Computed values

formula	space group	system	theory	remark	calculated energy band gap [eV]	observed
Na6CTe	P-6m2	on the lattice of Ag6CTe	DFT-LDA	-	0.00	-
Zr3Ag4Ge2	P-62m, No. 189	-	rVV10	-	0.00	-
NaLiTe2	P63/mmc	-	HSE	-	0.62	-
Sn3GeSi2N8	Pm, No. 6	-	HSE06@PBE	-	2.46	-
tetragonal PbTiO3	P4mm	-	HSE	-	3.19	-
CdZn3O4	Cm	-	HSE06@PBE	-	1.87	CdZn3O4 (alloy, P63mc): band gap 2.46 eV (film, near-band-edge luminescence)
RuIr2Co	C2/m	-0.8% biaxial strain in the (001) plane	GGA-PBE	-	0.00	-
ordered Si0.5Sn0.5	P6_3mc, No. 186	+1% (0001) biaxial strain	optB88-vdW	-	0.00	-
sodium zinc orthosilicate	Pc, No. 7	+2.4% (001) biaxial strain	HSE06@PBE	-	5.04	-
K2MnPI	Ima2, No. 46	+3% biaxial strain parallel to (100), zero out-of-plane strain	GGA-PBE	not the ground state	0.27	-
GaB3N3P	P3m1, No. 156	-	GW (G0W0@PBE)	-	1.27	-
PbTiS3	R3m, No. 160	[11-20] axis strained uniaxially by +3%	rev-vdW-DF2	-	0.00	-